First-principles data

orthorhombic gallium aluminum oxide (GaAlO3) (space group Pna2_1) was studied in HSE, where its theoretical smallest direct gap equals 5.52 eV. Measurements on GaAlO3 (alloy, R-3c) find a band gap of 6.45 eV (film, XPS energy-loss onset).

La2Mg3Ag9 (space group C222) was studied in r²SCAN, where its G-modulus equals 26 GPa and its Young's modulus (Y) equals 70 GPa.

cubic plutonium indium nitride (Pu3InN) (space group Pm-3m) was studied in r²SCAN, where its maximum magnetic moment on an individual atom equals 4.54 Bohr magnetons, its saturation magnetic polarisation Js equals 1.61 T, its magnitude of the spin polarisation of the Fermi-level density of states equals 93 % and its magnetic energy difference ΔE = E_other − EFM (lowest-energy other order) equals 52 meV per magnetic atom.

cubic Y-Zr-Fe compound YZrFe4 (space group F-43m) was studied in r²SCAN, where its elongation of the Wulff shape equals 1, its particle flatness (Wulff model) equals 1, its ⟨γ⟩_Wulff equals 1.912 J/m^2, its E_f of a 5 nm nanoparticle equals 0.153 eV atom⁻¹ and its sphericity of the Wulff shape equals 0.97.

Within r²SCAN, NiAs-type AlP (space group P63/mmc) is found to have a bulk modulus of 114 GPa. Measurements on AlP (F-43m) find a bulk modulus of 95 GPa.

Within r²SCAN+U, triclinic strontium iron oxide (Sr14Fe14O39) (space group P1) (remark: the magnetic order is undecided) is found to have a magnetic moment per atom of 0.2 Bohr magnetons per atom.

The (01-13) face of trigonal zirconium tantalum nitride (ZrTaN) (space group P3m1) was studied in r²SCAN, where its specific surface energy equals 2.7 J/m^2.

AgAlP2S6 (space group Fdd2) was studied in HSE, where its theoretical smallest direct gap equals 3.15 eV and its theoretical band-gap energy (incl. SOC) equals 3.13 eV.

Within r²SCAN, La4Au2O (space group Fd-3m) is found to have an atomic volume of 26 Å³/atom.

Within HSEsol, tetragonal In8Cu7GeTe16 (space group I-4) (NM calculation) is found to have a mass density of 5.93 g/cm³.

Within r²SCAN+rVV10, a neutral Te vacancy in Ag2GeTe3 (space group Imm2) is found to have a change in net magnetic moment per vacancy of 0.00 Bohr magnetons.

Within r²SCAN, the (100) surface of Li2Cu4S3 (space group C2/m) is found to have a specific surface energy of 0.4 J/m^2.

Within G₀W₀@r²SCAN (with r²SCAN's spin-orbit coupling added), triclinic cesium tin selenide (CsSnSe3) (space group P-1) is found to have a theoretical minimum direct band gap (G0W0+SOC) of 2.49 eV and a theoretical G₀W₀+SOC gap difference Eg(direct) − Eg(fundamental) of 0.26 eV.

Within r²SCAN, the (1-11) face of triclinic bismuth indium aluminum nitride (BiIn24Al7N32) (space group P1) is found to have a specific surface energy of 1.4 J/m^2.

trigonal strontium cadmium chloride (SrCd2Cl6) (space group P-31m) was studied in an optimally tuned hybrid (PBE-based, with a spin-orbit correction), where its offset of the lowest direct gap above the band gap, calculated with the optimally tuned hybrid equals 0.22 eV.

Within r²SCAN, Na2Cu3O6 (space group C2/m) is found to have a theoretical bandgap energy of 0.0 eV.